Calculated properties

TiSnS2Se2, Bi-for-Sn substitution in a sheet, 25% Bi / r²SCAN / vertical height h between the lowest and highest atoms 3.110 Å / average distance from the dopant site to its 6 nearest neighbors 2.803 Å / relative change in area per atom 1.058 %
Cu3AgBr4 in P-43m / r2SCAN+D4 / B_0 47 GPa
NaCl-type barium monotelluride(110) slab, 14.7 Å film / HSEsol / conduction band minimum below the vacuum level 2.53 eV; vs observed: BaTe (cubic, Fm-3m): electron affinity = 1.43 eV (298 K)
ordered Hf0.25Ti0.75N(010) slab in C2/m, #12, 6.1 Å film / PBEsol / average nearest-neighbor distance ⟨d_NN⟩ 2.013 Å / film thickness t from the outermost nuclear positions 4.529 Å / smallest interatomic separation 1.944 Å
2H-niobium(IV) sulfide, 2D sheet, 2 layers / r²SCAN / calculated band gap 0.00 eV; vs observed: bulk NbS2 (P63/mmc): band gap = 0 eV (a metal, no gap)
magnesium cadmium zinc selenide MgCdZn8Se10 in Pm, #6 / PBEsol / directionally averaged hole effective mass (harmonic mean) 0.260 m0 / ΔH_mix relative to CdZn4Se5 (Cm) and MgZn4Se5 (Cm) -0.653 meV per atom
intermetallic LiCu2Sn(10-10) slab in P63/mmc, #194, 3.6 Å film / PBE / surface formation energy 1.39 J m⁻²
ordered Si0.25Ge0.75O2 in P-4m2, #115 / SevenNet-0 (machine-learned potential) / cell volume per atom 20.1 Å³/atom
InSbSe3 in R3m, sheet, 1 layer / MS2 (remark: doubtful) / IP 5.39 eV
NiO in Fm-3m, (001) surface, 6.3 Å film / revPBE (remark: not the ground state; doubtful: it includes the strain energy of another functional's geometry) / surface formation energy 0.45 J m⁻²
intermetallic PdHg2Al in Pm, #6 / PBE / electronic DOS in a window of about ±0.4 eV centered on the Fermi energy 0.339 states/eV per atom
Sc2In4AlGaN8 in Amm2, #38 / PET-OMat-S (machine-learned potential) / highest zone-center phonon frequency of the computed cell 583.9 cm^-1
niobium titanium oxide NbTiO4 in Cm, #8 / PET-MAD-S 1.6 (machine-learned potential) / cell volume per atom 12.6 Å³/atom
yttrium nickel bismuth antimonide Y2Ni2BiSb in R3m, #160, (11-20) facet, 8.9 Å film / PBEsol / IP 3.58 eV
ordered InAs0.75Sb0.25 in Amm2, #38, Sn-for-As substitution (site 2 of 2), 8.33% Sn / PBE / calculated E_LUMO − E_HOMO 0.000 eV
hafnium(IV) oxide (HfO2) in Pca21, #29, N-for-O substitution (3-fold site), 12.5% N / SCAN / net μ_spin per cell 1 Bohr magnetons / highest spin magnetic moment among all atomic sites 0.564 Bohr magnetons
molybdenum cobalt silicide MoCoSi in F-43m, #216, (110) facet, 5.8 Å film / PET-OMat-S (machine-learned potential) / surface formation energy 1.95 J m⁻²
Zr8C3N5 in Cm, #8, Si-for-C substitution (site 2 of 3), 1 in 9 / PBEsol / electronic DOS in a window of about ±0.4 eV centered on the Fermi energy 0.285 states/eV per atom
zirconium tin oxide Zr3SnO8 in R-3, #148 / rigid-ion Morse (force field) / cell volume per atom 11.5 Å³/atom
ordered Ge1.5Si1.5N4 in R3, #146, C-for-N substitution (next to 3 Si), 1 in 16 / PBEsol / lattice constant a 9.465 Å / unit-cell edge length c 5.717 Å / average distance from the dopant site to its 3 nearest neighbors 1.865 Å / atomic volume change ΔΩ/Ω_0 1.159 %
Fe in Fm-3m / CHGNet 0.3.0 (machine-learned potential) / cell volume per atom 10.7 Å³/atom; vs observed: volume = 11.58 Å³/atom (diffraction)
GaB5As6 in Cm, #8 / PBE / density ρ 5.148 g/cm³ / average nearest-neighbor distance ⟨d_NN⟩ 2.112 Å / lattice constant a 13.14 Å / b lattice parameter 3.485 Å / unit-cell edge length c 8.397 Å / interaxial angle β in the conventional cell 105.9 deg
GaAlNP in R3m, #160, neutral P-on-Al antisite, 28-atom cell / PBE+D4 / calculated E_LUMO − E_HOMO 0.018 eV
InGaTe2 in I222 / PBEsol (remark: doubtful: the cell and its end members may not have kept one structure) / ΔH_mix relative to InTe (I4/mcm) and GaTe (I4/mcm) 8.589 meV per atom